Simulation summary

Y2BiO2 in I4/mmm was studied in MACE-MPA-0 (machine-learned potential), where its formation energy per atom equals -2.77 eV/atom.
Within HSE06+D3, C24H16S2 in P2_1/c (at p = 2 GPa) is found to have a unit-cell parameter a of 5.850 angstrom, a lattice constant b of 7.110 angstrom, a unit-cell edge length c of 18.30 angstrom, a volumetric mass density of 1.651 g/cm³, a mean distance to the closest neighbouring atom of 1.199 angstrom and a shortest C nearest-neighbour distance of 1.081 angstrom. Experiment gives C24H16S2 (P21/c) a = 6.148, b = 7.535 Å (single crystal, 293 K, single-crystal X-ray diffraction, on the paper's own axes).
Within SevenNet-0 (machine-learned potential), CuFe3Ni3 intermetallic in R3m is found to have an average volume per atom of 10.9 Å³/atom.
Mg2SnCdSe4 in C2/m was studied in DFT-r2SCAN, where its isotropic shear modulus μ (Hill approximation) equals 34.61 GPa, its E_VRH equals 87.82 GPa, its ν_VRH equals 0.269, its longitudinal wave speed cL in a polycrystal equals 4.502 km s⁻¹ and its S-wave velocity of the polycrystalline material equals 2.532 km s⁻¹.
Ru2Pt7 in P-31m was studied in DFT-HSE06, where its formation energy per atom equals 0.03 eV/atom.
In2GaPAs2 in Pm was studied in DFT-r2SCAN, where its unit-cell parameter a equals 7.214 angstrom, its lattice constant b equals 4.166 angstrom, its unit-cell edge length c equals 10.24 angstrom, its volumetric mass density equals 5.182 g/cm³, its mean distance to the closest neighbouring atom equals 2.503 angstrom and its interaxial angle β in the conventional cell equals 90.02 °.
In2SnGeP4 in Fmm2 (+1.5% equibiaxial strain in (001)) was studied in mBEEF, where its N(E) within ~0.2 eV of EF equals 0.089 states/eV per atom.
Within DFT-r2SCAN, CdGa3 intermetallic in Cmmm (remark: doubtful: it relaxed to a cell whose proportions differ from the given one's by over 8%) is found to have a N(E) within ~0.2 eV of EF of 0.343 states/eV per atom and an avg. Fermi velocity vF of 12.06 10⁵ m/s.